First-principles data

With LDA, we obtain for ordered Mo$_{0.25}$W$_{0.75}$S$_{1.75}$Te$_{0.25}$ [P3m1] a theoretical smallest direct gap of 0.896 eV.

Calculations on KCuF6 [R-3] with LDA (remark: without LO-TO splitting) yield a highest zone-center phonon of 629 cm⁻¹.

Calculations on Cr2Ta2C3 [C2/m] with GGA-PBEsol yield a density of states within about 0.2 eV of the Fermi level of 0.476 states/eV per atom, a shear modulus (Hill average) of 172.9 GPa, a Young's modulus (Hill average) of 427.2 GPa, a Poisson's ratio (Hill average) of 0.235, a longitudinal speed of sound in a polycrystal of 6.684 km/s and a transverse speed of sound in a polycrystal of 3.933 km/s.

With MACE-MPA-0 (machine-learned potential), we obtain for Sn$_7$S$_2$Se$_2$Te$_3$ [R-3m] a lowest optical phonon at the zone centre (negative if imaginary) of -49.95 cm⁻¹.

As measured, unstrained ZrB12 (Fm-3m) has a highest zone-centre phonon of 1090 cm⁻¹ (single crystal, polarised Raman scattering). Calculations on ZrB$_{12}$ [Fm-3m] (biaxial ε$_∥$ = -1.2%, (111) plane) with HSE06 (remark: without LO-TO splitting) yield a highest zone-center phonon of 1164 cm⁻¹.

With HSE06, we obtain for TlTi$_2$N [R3m] a density of states within about 0.2 eV of the Fermi level of 0.365 states/eV per atom and a mean Fermi velocity of 4.754 10⁵ m/s.

Experiment gives SnPd2Mn (Fm-3m) a saturation moment per atom of 1.06 μB (L21, spontaneous magnetisation at 4.2 or 5 K). Calculations on Heusler SnPd$_2$Mn with r²SCAN yield a magnetic moment of 1.09 μB per atom.

Calculations on WNb$_2$TaC$_4$ [R3m] with HSE06 yield a density of states within about 0.2 eV of the Fermi level of 0.287 states/eV per atom.

Calculations on InSc$_3$O [Pm-3m] with GGA-PBEsol yield a formation energy of -1.59 eV per atom.

Calculations on ZnRh$_2$Ba$_2$ [C2/c] with LDA (remark: doubtful: it includes the strain energy of another functional's geometry) yield an energy relative to the R-3m structure of -103.8 meV/atom.

Calculations on Cu$_2$Sc$_2$Ba$_3$O$_5$S$_2$ [I4/mmm] with LAK (remark: doubtful: it includes the strain energy of another functional's geometry) yield a formation energy of -2.68 eV per atom.

With r²SCAN, we obtain for Ni$_4$W$_3$NbGe$_4$ [Pm] a density of states within about 0.4 eV of the Fermi level of 0.432 states/eV per atom.

With r2SCAN+D3(BJ), we obtain for ordered TiS$_{0.8}$Se$_{1.2}$ [C2/m] (C2/m ordered phase, 53% dissimilar pairs) a volume of 20.7 Å³ per atom.

Calculations on a 2D slab of InCl$_3$ (in the InBr$_3$ lattice) with GGA-PBEsol yield an electron affinity of 4.68 eV.

With PET-OMAD-S (machine-learned potential), we obtain for BaIn6Sn2 [P4/mmm] (remark: doubtful: it relaxed to a cell whose proportions differ from the given one's by over 8%) a bulk modulus of 37 GPa.

With evGW0@PBEsol, we obtain for HgPdCs$_2$Br$_6$ [I4/mmm] (-2% [100] uniaxial strain) a theoretical band gap of 2.49 eV.